Experiment gives NbO2 (I41/a) a static permittivity of 17.5 (low-temperature tetragonal, along c, 298 K, IR reflectance oscillator fit).
Task: estimate the r2SCAN meta-GGA result for α-niobium(IV) oxide.
Answer: static dielectric constant 30.9

Task: estimate the DFT (PBE) result for HfAu3 (space group Pmmn).
Answer: a-axis length 4.860 Å, unit-cell parameter b 6.107 Å and lattice parameter c 4.956 Å

Experiment gives GeTe (Fm-3m) a volume of 27.27 Å³/atom (diffraction).
Task: estimate the HSEsol result for α-GeTe (space group R3m).
Answer: V/N 26.5 Å³/atom

Experiment gives Na2SO4 (Fddd) a refractive index of 1.477 (thenardite, at 589 nm) and a size of the birefringence of 0.015 (thenardite, single crystal, at 589 nm).
Q: What does r²SCAN with independent particles and G0W0's gap, at 589 nm give for thenardite (anhydrous sodium sulfate) (on the r2SCAN structure)?
A: The optical index n is 1.47 and the birefringence is 0.0106.